First-principles data

With PBE, we obtain for MnCd4S5 (P3m1) a volume of 25.3 Å³/atom.
With PBE, we obtain for ordered Sr0.5Ca0.5HfO3 (P4/mmm) a unit cell dimension a of 5.827 Å, a lattice constant c of 4.120 Å, a density of 6.895 g/cm^3 and a mean NN distance of 2.230 Å.
With PBE, we obtain for a two-dimensional crystal of ordered W0.5Mo0.5Se2 (in-plane ε_xx = ε_yy = +3%) an electron effective mass m* of 0.37 mₑ.
Calculations on Zn4Se3Te (P3m1) with PBEsol yield a lowest ω_opt(Γ) (< 0 if imaginary) of 36.46 1/cm.
Calculations on a two-dimensional crystal of Ge2PBr (uniaxial strain of -2.4% parallel to the shortest primitive vector) with PBE yield a strain energy per atom of 3.854 meV/atom and a 2D uniaxial stress σ (positive in tension) of -2.382 N/m.
With CHGNet 0.3.0 (machine-learned potential), we obtain for orthorhombic ZnSiN2 (Pna21) a volume of 10.6 Å³/atom.
With LDA, we obtain for WGe2SiO8 (Cmm2) (remark: without LO-TO splitting) a highest Γ-point phonon frequency of 843 1/cm.
With LAK, we obtain for FeReS4 (P2/m) a D(E) averaged from about 0.2 eV below to about 0.2 eV above E_F of 0.215 states/eV per atom.
With PBE, we obtain for AlB5P6 (Cm) a density of 2.816 g/cm^3, a mean NN distance of 2.001 Å, a unit cell dimension a of 5.777 Å, a unit cell dimension b of 10.02 Å, a lattice constant c of 5.768 Å and a lattice parameter β (conventional cell) of 109.5 deg.
With SevenNet-0 (machine-learned potential), we obtain for ordered PbZr0.5Ti0.5O3 (R3m) a ΔH_f of -2.40 eV/atom.
Calculations on ordered VTa0.5Nb0.5O4 (Immm) (spin polarization neglected) with PBE yield a calculated bandgap of 0.00 eV.
Calculations on HfWCN (R3m) with MACE-MPA-0 (machine-learned potential) (remark: without LO-TO splitting) yield a highest Γ-point phonon frequency of 555 1/cm.
Calculations on a two-dimensional crystal of MnBr2 with PBEsol yield an IP of 5.76 eV.
With r2SCAN, we obtain for SnGeTe4 (Cmc21) a D(E) averaged from about 0.4 eV below to about 0.4 eV above E_F of 0.317 states/eV per atom.
Calculations on ordered CsBaCl1.5Br1.5 (Pmm2) with PET-MAD-S 1.6+D3(BJ) (machine-learned potential) yield a lowest ω_opt(Γ) (< 0 if imaginary) of -37.71 1/cm.
Calculations on a two-dimensional crystal of BiSbS3 (in-plane ε_xx = ε_yy = +1.6%) with HSE06@PBE yield a calculated E_g (direct) of 1.685 eV.
With PBE, we obtain for MgSc2C2 (P-6m2) ((0001)-plane biaxial strain: +1%, cell clamped out of plane) a lowest ω_opt(Γ) (< 0 if imaginary) of 98.73 1/cm.
With PBE, we obtain for wurtzite BP (P63mc) (+3% uniaxial strain along [11-20]) (remark: without LO-TO splitting) a highest Γ-point phonon frequency of 786 1/cm. Experimentally, unstrained BP (zinc blende, F-43m) has a highest zone-centre phonon of 794 cm⁻¹ (300 K, Raman scattering).
With PBE, we obtain for Pb2TiSnO6 (Amm2) (+4.5% shear strain between [001] and [010]) a mean NN distance of 2.048 Å, a shortest Ti nearest-neighbour distance of 1.776 Å and a distance from Ti to its farthest first-shell neighbor of 2.036 Å.
With PBEsol, we obtain for alpha-Li3N (-0.5% uniaxial strain parallel to [0001]) a lowest ω_opt(Γ) (< 0 if imaginary) of -93.77 1/cm, a direction-averaged optical dielectric constant of 5.973 and a n_avg (long-wavelength limit, mean over directions) of 2.444. Measurements on unstrained Li3N (P6/mmm) find a refractive index of 2.12 (at 589 nm, only one index listed).
With LDA, we obtain for YNbO4 (P-4m2) (P = 8 GPa) (remark: doubtful) an electron effective mass m* of 0.53 mₑ.
Calculations on ordered W0.5Mo0.5Te2 (P21/m) with LDA+SOC yield a D(E) averaged from about 0.4 eV below to about 0.4 eV above E_F of 0.345 states/eV per atom.
Calculations on Sn (R-3) with r2SCAN yield a volume of 31.5 Å³/atom. In the lab, Sn (I41/amd) shows a volume of 27.05 Å³/atom (diffraction).
Calculations on Sn3Ge3N8 (R3) with GLLB-SC (remark: doubtful) yield a reciprocal of the direction-averaged inverse hole effective mass of 1.882 mₑ.
Calculations on FeCoTe2 (Imm2) with PBEsol yield a distance from Te to its farthest first-shell neighbor of 2.653 Å.
With PBEsol, we obtain for Ag3CuNi2Sn2 (Pm) (remark: doubtful: the average over energy may be far from the value at the Fermi level itself, and can even change the other way) a D(E) averaged from about 0.2 eV below to about 0.2 eV above E_F of 0.430 states/eV per atom.
Calculations on MnIn2TiO6 (P-6m2) with LDA yield a volume of 11.4 Å³/atom.
With SCAN, we obtain for Ba2TiSnO6 (P4/mmm) (+0.8% (001) biaxial strain) a volume of 13.5 Å³/atom.
Calculations on FePSe3 (C2/m) (using the FePS3 cell parameters) with rev-vdW-DF2 (remark: doubtful) yield a mean NN distance of 2.270 Å and an avg. 1NN shell distance (Se site) of 2.265 Å.
Calculations on cubic BaZrO3 (Pm-3m) (+0.8% uniaxial strain parallel to [111]) with HSEsol yield a calculated bandgap of 4.63 eV. In experiments on unstrained BaZrO3 (perovskite, Pm-3m), the band gap is 5.0 eV (powder, optical spectroscopy).
Calculations on Al2AsN (P4/mmm) (-1.5% uniaxial strain parallel to [100]) with LDA (remark: without LO-TO splitting) yield a highest Γ-point phonon frequency of 492 1/cm.
With PBE, we obtain for Ga3N2As (I-4m2) (-3% (100) biaxial strain) a volume of 14.6 Å³/atom.